Experiment gives PbBiO2Cl (Cmcm) a = 5.627, b = 12.425, c = 5.575 Å (diffraction, on the paper's own axes). At the rev-vdW-DF2 level, perite PbBiO2Cl shows a lattice constant a of 5.664 Å, a unit-cell parameter b of 12.413 Å and a unit-cell parameter c of 5.616 Å. In the lab, Ca (Fm-3m) shows a C44 of 14 GPa (single crystal). At the r²SCAN+D3 level, fcc Ca (Fm-3m) shows an elastic modulus C33 of 23.0 GPa, an elastic modulus C44 of 16.6 GPa and an elastic modulus C66 of 16.6 GPa. In the lab, BaGa4Se7 (Pc) shows a = 7.625, b = 6.511, c = 14.702 Å (X-ray diffraction, on the paper's own axes). At the r²SCANh level, BaGa4Se7 (Pc) shows a lattice constant a of 7.680 Å, a unit-cell parameter b of 6.572 Å, a unit-cell parameter c of 14.862 Å and a ∠(a, c) of 120.91 deg. Experiment gives Ba2EuSbO6 (Fm-3m) a = 8.489 Å. At the DFT (r2SCAN) level, double perovskite Ba2EuSbO6 shows a lattice constant a of 8.514 Å. At the r²SCAN+D3 level, perovskite barium zirconium trisulfide (remark: of the electrons alone, at long wavelengths) shows a RI of 2.88 and a birefringence Δn of 0.0234. In the lab, NiS2 (Pa-3) shows a bulk modulus of 109 GPa (vaesite, linear P-V fit to 4 GPa, static compression). At the PBE0 level, pyrite-type nickel disulphide (Pa-3) shows a bulk elastic modulus of 89 GPa. According to B3LYP, perovskite NaOsO3 has an elastic modulus C33 of 275 GPa, an elastic modulus C44 of 76.1 GPa and an elastic modulus C66 of 79.2 GPa. At the RPBE level, cubic Laves phase GdRh2 shows an atomic volume of 18.5 Å³/atom. According to PBE0, CsTa3O6(SeO3)2 (P-3m1) has a computed Eg (direct) of 4.97 eV. Measurements on Nb2C (hexagonal) find a formation enthalpy of -186.2 kJ/mol (298 K). At the PET-OMATPES (a learned potential that was trained on r²SCAN), at its own relaxed structure and not DFT's level, Nb2C (Pnma) shows a formation energy of -0.53 eV/atom. At the QSGW level, Bi2WO6 (Pca21) (on the r2SCAN structure) shows a computed electronic band gap of 4.43 eV. At the revPBE+D3 level, chalcopyrite CdSiAs2 (I-42d) shows an atomic volume of 23.3 Å³/atom. Measurements on LaBr3 (P63/m) find a volume of 30.98 Å³/atom (diffraction). At the PBE0 level, hexagonal lanthanum(III) bromide shows an atomic volume of 31.7 Å³/atom. According to r²SCAN0, bismuth oxyselenide (I4/mmm) has a computed Eg (direct) of 3.14 eV. According to B3LYP, LiInS2 (Pna21) has a formation energy of -1.16 eV/atom. According to SCAN, α-yttrium has an Y spin moment of 0.40 μ_B.